Simulation summary

nickel (Fm3̄m, cubic), (110)-oriented surface, 7.3 Å thick film
functional: GGA-PBEsol
net spin moment: 0.66 μB per atom

Re₂CoO₈ (P3̄m1, trigonal), isolated sheet, 2 monolayers
functional: DFT-LDA
net spin moment: 0.27 μB per atom

Ni₂SmGe₂ (I4/mmm, tetragonal)
functional: HSE12
net spin moment: 1.14 μB per atom

AgPd₆Mn₂ (C2/m, monoclinic), (100)-oriented surface, 8.2 Å thick film
functional: GGA-PBEsol
remark: not the ground state
net spin moment: 1.04 μB per atom

VK₂Br₆ (C2/m, monoclinic)
functional: TASK
net spin moment: 0.11 μB per atom

Cu₂Ge₃O₈ (C2/m, monoclinic), (110)-oriented surface, 9.7 Å thick film
functional: r²SCAN
remark: not the ground state; doubtful: two programs disagree under PBEsol
net spin moment: 0.15 μB per atom

TiRb₃Cl₆ (R3̄, rhombohedral)
functional: HSE
net spin moment: 0.10 μB per atom

Sc₃NdO₈ (Cm, monoclinic)
functional: PBEsol+U
net spin moment: 0.25 μB per atom

RhIrCo₂Y₂ (C2/m, monoclinic)
functional: GGA-PBEsol
remark: not the ground state
net spin moment: 0.23 μB per atom

Sn₂VBaF₈ (P1̄, triclinic)
functional: r²SCAN
net spin moment: 0.25 μB per atom

Mn₃Nb₂Ge (P6₃/mmc, hexagonal)
functional: DFT-LDA
net spin moment: 0.46 μB per atom

TbVO4 (I41/amd), (100) surface, 10.7 Å film
functional: r²SCAN
net spin moment: 1.00 μB per atom

Cu₈Co (I4/mmm, tetragonal), (001)-oriented surface, 7.1 Å thick film
functional: HSE
net spin moment: 0.21 μB per atom

Al₆Co₂Pt₂RhRu (I4mm, tetragonal)
functional: GGA-PBEsol
net spin moment: 0.06 μB per atom

GdSr₂O₄ (Pbam, orthorhombic), (010)-oriented surface, 15.1 Å thick film
functional: GGA-PBEsol
net spin moment: 0.86 μB per atom

Fe2AlB2 (Cmmm)
functional: GGA-PBEsol
net spin moment: 0.49 μB per atom
measured: net moment 0.48 μB/atom (at 2 K, by magnetometry, on a single crystal)

Ti2MnFe (P4/mmm), (110) surface, 6.2 Å film
functional: GGA-PBEsol
net spin moment: 0.44 μB per atom

Ru2Co2NiRh (Pmm2)
functional: r²SCAN
net spin moment: 0.83 μB per atom

tetragonal Heusler CoRh₂Sb, (100)-oriented surface, 3.9 Å thick film
functional: HSE
net spin moment: 0.96 μB per atom

Ti4MnSe8 (F-43m), (001) surface, 5.2 Å film
functional: HSE
net spin moment: 0.54 μB per atom

Ta₂FeS₆ (C2/m, monoclinic), isolated sheet, 1L
functional: r²SCAN
net spin moment: 0.28 μB per atom

VMgO₃ (Cmcm, orthorhombic), (010)-oriented surface, 20.3 Å thick film
functional: r²SCAN
net spin moment: 0.20 μB per atom

CrCoAs₂ (Pmn2₁, orthorhombic), (100)-oriented surface, 10.4 Å thick film
functional: GGA-PBEsol
net spin moment: 0.58 μB per atom

GaPd₂Mn, film with its surfaces parallel to the (100) planes, approximately 8 Å in thickness, {110}-oriented in the parent tetragonal frame, indium in place of the outermost gallium
functional: HSE
net spin moment: 1.20 μB per atom